DFT results

Within DFT-r2SCAN, LaSiBO5 (space group P3121) is found to have a r2SCAN electronic dielectric constant of 3.29. tetragonal Zr3SiO8 (space group I-42m, No. 121) was studied in DFT-r2SCAN, where its r2SCAN electronic dielectric constant equals 4.62. monoclinic Sn4SiSe6 (space group Cc, No. 9) was studied in DFT-r2SCAN, where its r2SCAN electronic dielectric constant equals 10.16. tetragonal platinum monosulfide was studied in DFT-r2SCAN, where its r2SCAN electronic dielectric constant equals 12.81. As measured, BaCu2SnS4 (trigonal P31) has an electronic permittivity of 4.8 (film, spectroscopic ellipsometry). BaCu2SnS4 (space group P3121) was studied in DFT-r2SCAN, where its r2SCAN electronic dielectric constant equals 7.83. Within DFT-r2SCAN, tetragonal CuMg2AlSe4 (space group I-42m, No. 121) is found to have a r2SCAN electronic dielectric constant of 5.40. orthorhombic GaSiAs (space group Imm2, No. 44) was studied in DFT-r2SCAN, where its r2SCAN electronic dielectric constant equals 11.87. Within DFT-r2SCAN, tetragonal AgIn3P2Se2 (space group P-4m2, No. 115) is found to have a r2SCAN electronic dielectric constant of 9.17. Within DFT-r2SCAN, LiSmS2 (space group R-3m) is found to have a r2SCAN electronic dielectric constant of 5.48. Within DFT-r2SCAN, wurtzite-derived zinc silicon nitride is found to have a r2SCAN electronic dielectric constant of 4.78. CuGaCl4 (space group P-42c) was studied in DFT-r2SCAN, where its r2SCAN electronic dielectric constant equals 3.31. orthorhombic SrAu2SiSe4 (space group C222_1, No. 20) was studied in DFT-r2SCAN, where its r2SCAN electronic dielectric constant equals 7.55. α-zinc dichloride was studied in DFT-r2SCAN, where its r2SCAN electronic dielectric constant equals 2.84. barite-type barium selenate was studied in DFT-r2SCAN, where its r2SCAN electronic dielectric constant equals 2.98. Within DFT-r2SCAN, monoclinic Sr2CaUO6 (space group P2_1/c, No. 14) is found to have a r2SCAN electronic dielectric constant of 3.79. Within DFT-r2SCAN, orthorhombic LaOS (space group Cmce, No. 64) is found to have a r2SCAN electronic dielectric constant of 5.36.